Calculated properties

Y2ScNa3O6 (space group C2/m) was studied in vdW-DF2 (remark: doubtful), where its orientationally averaged effective hole mass (harmonic average) equals 1.101 m_e.
Ag2FeBr4 (space group Cmmm) was studied in optB88-vdW, where its V/N equals 26 Å³ per atom.
Ba3Sn2O7 (space group Cmmm) was studied in AM05, where its theoretical min. direct gap equals 2.009 eV.
Ga3N2As (space group P3m1) was studied in MACE-MPA-0 (machine-learned potential) (remark: without LO-TO splitting), where its maximum zone-center phonon frequency (no LO-TO splitting) equals 611 cm⁻¹.
V4GaGe (space group P4/mmm) was studied in DFT-PBEsol, where its elastic constant C33 equals 308.7 GPa, its elastic constant C44 equals 110.2 GPa, its unscreened plasma energy averaged over polarisation directions equals 3.093 eV, its Drude ħω_p (ab-plane component) equals 3.461 eV, its unscreened plasma frequency along c equals 2.176 eV and its mean ρ0 × λ over crystal directions equals 14.52 10⁻¹⁶ Ω m².
Within DFT (r2SCAN), ordered Sc0.5Ga0.25Al0.25N (space group P2/m) (+1% uniaxial strain along [100]) is found to have a V/N of 10 Å³ per atom.
PtRhAl2 (space group Fm-3m) was studied in hybrid DFT (HSE06) (remark: doubtful: it includes the strain energy of another functional's geometry), where its heat of formation equals -1.2 eV per atom.
Within r²SCAN+D3(BJ)-ATM, BaTl2Te4 (space group P4/nbm) is found to have a V/N of 38 Å³ per atom.
Ta2W3Ge (space group R-3m) was studied in DFT-PBEsol, where its mean density of states in a window of roughly ±0.2 eV centred on EF equals 0.294 states/eV per atom, its G_VRH equals 121.3 GPa, its E_VRH equals 314.5 GPa, its elastic constant C11 equals 454.5 GPa, its elastic constant C12 equals 195.0 GPa and its elastic constant C13 equals 143.1 GPa.
ordered Ba0.5Sr0.5Cd2N2 (space group C2/m) was studied in GAM, where its V/N equals 19 Å³ per atom.
Measurements on Ni2MgSb (Fm-3m) find a volume of 13.84 Å³/atom (diffraction). L21 Ni2MgSb was studied in MACE-MPA-0 (machine-learned potential), where its V/N equals 15 Å³ per atom.
Within hybrid DFT (HSE06), CdZn3Se2Te2 (space group Pm) is found to have a lowest q = 0 optical phonon frequency ν_opt (minus sign if imaginary) of 41.97 cm⁻¹.